Simulation summary

formula  space group  system  theory  remark  result  observed
lithium tin oxide LiSn3O4  Cmmm  20 GPa  DFT (LDA)  -  calculated bandgap 0.00 eV  -
tantalum vanadium oxide TaVO5  I4mm  -  WC  -  ΔHf -2.50 eV/atom  -
NaCrO2  C2/m  +1.5% uniaxial strain along [001]  DFT-PBEsol  -  atomic volume 10.1 Å^3/atom  -
tantalum vanadium carbide TaV3C4  Cmmm  -  vdW-DF-cx  doubtful: it includes the strain energy of another functional's geometry  ΔHf -0.60 eV/atom  -
ordered Ga0.5Al0.5N  P3m1  biaxial ε∥ = +2.25%, (0001) plane  DFT-PBE  -  εs 10.2  -
YSc2AlN4  Cccm  -  DFT-PBEsol  -  hole effective mass (harmonic mean over directions) 0.321 m0; energy relative to the ordered I4/mmm structure 23.01 meV/atom  -
LiMnO2 (lithium manganese dioxide)  Pmmn  biaxial ε∥ = +1%, (010) plane  DFT-r2SCAN  -  a-axis lattice constant 2.826 Å; cell length b 4.512 Å; lattice parameter c 5.767 Å; mass per unit volume 4.240 g/cm3; mean distance to the closest neighbouring atom 1.958 Å; minimum distance from O to its nearest neighbors 1.909 Å  LiMnO2 (Pmmn): a = 2.806, b = 4.55, c = 5.747 Å (12 K, neutron powder diffraction, on the paper's own axes); unstrained LiMnO2 (orthorhombic, Pmmn): density = 4.2 g/cm³
LiSbSe2  Cm  under biaxial strain of +3% in the (001) plane, other dimensions fixed  WC  doubtful: the gap is so narrow that the bands may be crossed or inverted  calculated bandgap 0.14 eV  -
InGa3N4  P3m1  -  DFT-PBE  -  ΔHf -0.25 eV/atom  -
strontium titanium zirconium oxide SrTi2ZrO6  P4/mmm  -  MACE-MPA-0 (machine-learned potential)  -  wavenumber of the lowest-lying optical phonon at the Brillouin zone centre (negative if imaginary) -155.3 cm⁻¹  -
manganese indium boride Mn2InB2  Cmmm  -  SevenNet-l3i5 (machine-learned potential)  -  ΔHf -0.21 eV/atom  -
BiTe (bismuth monotelluride)  Fm-3m  -  PBE+D3(BJ)  -  average DOS within approximately ±0.2 eV of the Fermi level 0.789 states/eV per atom; E − E(P-3m1) 116.9 meV/atom  -
Na2ZnTe2  P21/c  -  DFT-PBE  -  mean distance between the Te site and its first-shell neighbors 2.708 Å  -
BiFeO3  P4mm  -  vdW-DF-C09  -  net spin moment 0.00 μB per atom  BiFeO3 (perovskite): saturation moment per atom = 0.01 μB (in a saturating field, 5 K, weak ferromagnetism of canted antiferromagnet, epitaxial film, SQUID magnetometry)
ordered SnZr0.5Ti0.5O3  Amm2  constrained to the Pb2ZrTiO6 lattice  RPBE  doubtful: it relaxed to a cell whose proportions differ from the given one's by over 8%  calculated smallest direct gap 1.748 eV  -
TiMg intermetallic  R-3m  -  r2SCAN+rVV10  doubtful: it includes the strain energy of another functional's geometry  ΔHf 0.21 eV/atom  -